Crystal & Symmetry & Case & Functional & Remark & Result & experimental value \\
\hline
rocksalt CrN & Fm$\bar{3}$m & (001) surface, 4.1 Å thick film & PBEsol+SOC & not the ground state & work function 3.97 eV & - \\
rhombohedral HgZn$_{3}$S$_{3}$Se & R3m & - & r2SCAN+SOC & doubtful: it includes the strain energy of another functional's geometry & formation energy -0.76 eV/atom & - \\
Mn2HfWO8 & Cmmm & - & r2SCAN+rVV10 & not the ground state & formation energy -2.59 eV/atom & - \\
L12 ScRh$_{3}$ & - & (111) surface, 6.7 Å thick film & r2SCAN & - & mean distance to the nearest neighbour 2.697 Å; distance between the film's outermost nuclei 4.481 Å; shortest distance between two atoms 2.687 Å & - \\
Ag2GeS3 & Cc & - & HSE06 & - & calculated widest gap near the Fermi level 1.570 eV; calculated gap between filled and empty levels 1.570 eV & Ag2GeS3 (Cmc21): band gap = 1.98 eV (optical absorption edge) \\
CdHgSSe & P3m1 & (11-20) surface, 4.2 Å film & HSEsol & - & calculated smallest direct gap 2.603 eV & - \\
Cd3Zn2Te5 & Cm & (010) surface, 8.9 Å film & PET-OMAD-S (machine-learned potential) & - & surface energy 0.26 J/m2 & - \\
MnB4 & Pnnm & (010) surface, 16.0 Å film & mBEEF & doubtful & spin polarisation near the Fermi level -8.20 % & - \\